First-principles data

(1 0 0)-oriented Mg₂RhZr surface (I4/mmm, No. 139), 4.3 Å slab | PBEsol | DOS near E_F (about ±0.2 eV) 0.792 states/eV per atom
AgPd₂Ti₂, (100) surface slab, with a thickness of about 15 Å, orientation given in the ordered crystal's own axes | PBEsol (remark: doubtful: the cells may be in different spin or electronic states, so their differences needn't come from the stated change) | DOS near E_F (about ±0.2 eV) 1.139 states/eV per atom
Cu₂Ni₃Ru₂ (R3̄m, No. 166) | PBEsol | DOS near E_F (about ±0.2 eV) 1.276 states/eV per atom | spin polarization near the Fermi level -44.52 % | isotropic shear modulus μ (Hill approximation) 92.79 GPa | E_VRH 244.8 GPa | elastic stiffness constant C11 379.5 GPa | elastic stiffness constant C12 183.3 GPa
(1 1 0)-oriented CoGaIrSc surface (F4̄3m, No. 216), 8.6 Å slab | BEEF-vdW | DOS near E_F (about ±0.2 eV) 0.692 states/eV per atom
(112̄0)-oriented CrF₆Mg surface (P312, No. 149), 7.2 Å slab | PBEsol | DOS near E_F (about ±0.2 eV) 0.576 states/eV per atom | spin polarization near the Fermi level 91.81 % | largest on-site spin moment 1.860 Bohr magnetons
AlFe (Imma, No. 74) | PBEsol | DOS near E_F (about ±0.2 eV) 0.832 states/eV per atom | average v_F 2.825 10⁵ m/s | spin polarization near the Fermi level -33.29 % | largest on-site spin moment 1.768 Bohr magnetons [observed: AlFe (Pm-3m): ordered moment = 0 μB (for Fe)]
(0 0 1)-oriented Al₃Ga₂Zr surface (C2/c, No. 15), 7.8 Å slab | PBEsol | DOS near E_F (about ±0.2 eV) 0.332 states/eV per atom
(1 0 0)-oriented Ga₂In₃Sn₂ surface (C2/m, No. 12), 5.1 Å slab | MS0 | DOS near E_F (about ±0.2 eV) 0.522 states/eV per atom